Calculated properties

| Compound | Symmetry | System | experiment | Theory | Remark | Result |
|---|---|---|---|---|---|---|
| Ti2Nb3N5 | P-6m2 | under biaxial strain of +0.8% in the (0001) plane | - | MACE-MPA-0 (machine-learned potential) | - | V/N 11 Å3/atom |
| Y2SiWO8 | I-4 | uniaxially strained by +0.5% along [001] | - | PBEsol | - | elastic strain energy 0.128 meV per atom; uniaxial stress (tension positive) 0.987 GPa |
| GaAl2P3 | P3m1 | - | - | GFN1-xTB (tight binding) | - | V/N 22 Å3/atom |
| Y3InGaN5 | R3m | - | - | SevenNet-l3i5 (machine-learned potential) | - | c44 73.49 GPa; isotropic Poisson ratio (VRH) 0.333; longitudinal acoustic velocity (polycrystalline average) 6.476 km s⁻¹; polycrystalline shear wave velocity 3.239 km s⁻¹; Debye temperature ΘD from the average sound velocity 455.1 K |
| Ge2SSe | - | sheet, +2.4% biaxial strain in its plane | - | LDA | - | calculated Eg^dir 1.222 eV |
| Li12ReMoN8 | P-4m2 | - | - | PET-OMat-S (machine-learned potential) | - | c44 62.81 GPa; isotropic Poisson ratio (VRH) 0.161; longitudinal acoustic velocity (polycrystalline average) 6.823 km s⁻¹; polycrystalline shear wave velocity 4.336 km s⁻¹; Debye temperature ΘD from the average sound velocity 660.9 K |
| Mg4HgO5 | R-3m | - | - | MACE-MPA-0 (machine-learned potential) | without LO-TO splitting | ω_max(Γ) 581 cm-1 |
| SrPbPBr | Pmm2 | - | - | r2SCAN | without LO-TO splitting | ω_max(Γ) 283 cm-1 |
| BeHgZnTe3 | Cm | - | - | r2SCAN | - | D_calc 6.405 g/cm³; ⟨dNN⟩ 2.552 Å; a-axis lattice constant 14.29 Å; b lattice parameter 4.290 Å; c 6.162 Å; conventional-cell β 115.5 degrees |
| ZrTiSe4 | P-3m1 | - | - | PBE+D3(BJ) | - | c33 58.27 GPa; c44 18.60 GPa; isotropic Poisson ratio (VRH) 0.209 |
| CdZnSSe | R3m | under biaxial strain of +0.5% in the (0001) plane | - | PBEsol | - | V/N 24 Å3/atom |
| VWMoSi6 | Fmm2 | [100], [010] shear strain component = +2.25% | - | PBE | - | D(E) averaged from about 0.2 eV below to about 0.2 eV above EF 0.336 states/eV per atom; elastic strain energy 4.238 meV per atom; shear stress component 4.499 GPa |
| 3R-WS2 | R3m | +1% uniaxial strain along [0001] | - | MACE-MPA-0+D3(BJ) (machine-learned potential) | - | elastic strain energy 0.241 meV per atom; uniaxial stress (tension positive) 0.415 GPa |
| Ti2TaCu3 | P3m1 | under 15 GPa | - | PBEsol | - | V/N 13 Å3/atom |
| Ni4AlAs3 | P-3m1 | P-3m1 configuration, 12% heteroatomic pairs | - | PBEsol | - | V/N 14 Å3/atom |
| Mg5Zn2O7 | I4/mmm | +2.4% [001] uniaxial strain, lateral dimensions fixed | - | SevenNet-l3i5 (machine-learned potential) | - | elastic strain energy 4.045 meV per atom; uniaxial stress (tension positive) 5.302 GPa |
| Cd4CBr4 | I4/mmm | - | - | PBE | - | D(E) averaged from about 0.2 eV below to about 0.2 eV above EF 0.018 states/eV per atom |
| RuCo3GeSi3 | R3 | +1.5% (0001) biaxial strain, out-of-plane dimension fixed | - | PBEsol | doubtful | elastic strain energy 7.811 meV per atom; mean in-plane stress σ∥ (positive = tensile) 6.773 GPa |
| InGa5N6 | Cm | +1% biaxial strain in the (001) plane | - | PBE0@PBE | - | calculated E_gap 3.0 eV |
| Au3Sn | Fm-3m | - | - | r2SCAN | - | D_calc 15.25 g/cm³; ⟨dNN⟩ 2.928 Å; a-axis lattice constant 6.761 Å; average of the 8 shortest interatomic distances from the Sn site 2.928 Å |
| W3Re | R-3m | - | - | r2SCAN | - | D(E) averaged from about 0.2 eV below to about 0.2 eV above EF 0.644 states/eV per atom; mean Fermi velocity ⟨vF⟩ 6.937 10⁵ m/s |
| HfGeSi4O12 | C2 | under 9 GPa | - | HSE06 | - | calculated E_gap 6.4 eV |
| Ba2SrO3 | P-3m1 | under 4 GPa | - | PBEsol | - | V/N 19 Å3/atom |
| La3YO6 | Pm | - | - | r2SCAN | - | a-axis lattice constant 6.046 Å; b lattice parameter 3.879 Å; c 6.691 Å; D_calc 6.366 g/cm³; ⟨dNN⟩ 2.346 Å; conventional-cell β 90.23 degrees |
| NbW | Pm-3m | - | - | PBEsol | - | D(E) averaged from about 0.2 eV below to about 0.2 eV above EF 0.570 states/eV per atom; energy relative to the Cmme phase -7.69 meV per atom |
| hexagonal barium titanate | - | under biaxial strain of -3% in the (0001) plane | - | PBE | doubtful | elastic strain energy 24.56 meV per atom |
| hexagonal perovskite rubidium nickel chloride | - | uniaxially strained by +2% along [0001] | unstrained RbNiCl3 (P63/mmc): volume 24.74 Å³/atom (diffraction) | PBE | - | V/N 26 Å3/atom |
| AgTaNbMo3 | Cmm2 | - | - | revPBE | doubtful: it includes the strain energy of another functional's geometry | ΔHf 0.2 eV per atom |
| InCuH2O2 | P-4m2 | - | - | LDA | - | calculated E_gap 0.0 eV |
| SrPbTa2O6 | Fm-3m | - | - | PBE | - | D_calc 9.248 g/cm³; ⟨dNN⟩ 2.205 Å; a-axis lattice constant 8.147 Å; average of the 6 shortest interatomic distances from the Ta site 2.037 Å |
| WSeTe | P63mc | - | - | LDA | - | V/N 22 Å3/atom |
| zircon-type scandium phosphate | I41/amd | +1.5% [110] uniaxial strain, lateral dimensions fixed | - | PET-MAD-S 1.6 (machine-learned potential) | - | elastic strain energy 1.369 meV per atom; uniaxial stress (tension positive) 2.711 GPa |